{"formula": "red bronze Mo3KO9", "sg": "C2/m", "experimental value": "volume = 13.59 Å³/atom (diffraction)", "xc": "optB88-vdW", "volume [Å³/atom]": 13.6}
{"formula": "cubic magnesium chromite", "sg": "Fd-3m", "xc": "vdW-DF-cx", "remark": "in its own antiferromagnetic order", "net moment [μB/atom]": 0.00}
{"formula": "NdFeO3", "sg": "Pnma", "case": "on the r2SCAN+U structure", "experimental value": "optical gap = 2.06 eV (orthorhombic)", "xc": "B3LYP", "remark": "4f levels left out", "theoretical least direct gap [eV]": 3.55}
{"formula": "magnetite (iron(II,III) oxide)", "sg": "Fd-3m", "experimental value": "a = 8.396 Å", "xc": "vdW-DF-cx", "lattice constant a [Å]": 8.294}